1. rhombohedral MnSrF6 in R-3m: PET-OMat-S (machine-learned potential) B_0 54 GPa
2. half-Heusler titanium cobalt antimonide, under biaxial strain of +0.75% in the (001) plane: PET-MAD-S 1.6 (machine-learned potential) V/N 16.8 Å^3/atom
3. ScTiAg8 in P4/m: WC V/N 16.8 Å^3/atom
4. rhombohedral Hg2Mg2Se3Te in R3m, under biaxial strain of +1% in the (11-20) plane: DFT (r2SCAN) lowest optical-branch frequency at the BZ center (negative for an imaginary mode) 18.88 1/cm
5. Hg4ZnS5 in I-4m2, +0.5% uniaxial strain along [100]: hybrid DFT (HSE06) calculated band gap 0.75 eV
6. MnFe2Ga3 in Cmmm: DFT (LDA) magnetization M 0.00 μ_B/atom
7. tetragonal AlGaIn2Sb4 in I-42m: B1WC calculated band gap 0.73 eV
8. wurtzite gallium monophosphide in P63mc: PBEsol+D4 (remark: without LO-TO splitting) highest-frequency Γ mode without LO–TO splitting 377 1/cm; vs lab value: GaP (zinc blende, F-43m): highest zone-centre phonon 367 cm⁻¹ (Raman spectroscopy)